Simulation summary

| compound | space group | experimental value | method | result |
|---|---|---|---|---|
| monoclinic Ca3Li6MgN8P2 | No. 6 | - | r2SCAN | electronic permittivity by r2SCAN 4.57 |
| BeS | R3m | BeS (F-43m): formation enthalpy -1.21 eV/atom (298 K, thermochemical tables) | r2SCAN | energy of formation -1.16 eV/atom |